C8H8Cl2N4Zn (Ccce): theory against experiment

Volume: calculated: r2SCAN+rVV10 11.55 Å³/atom | expt.: 11.93 Å³/atom (200 K, diffraction)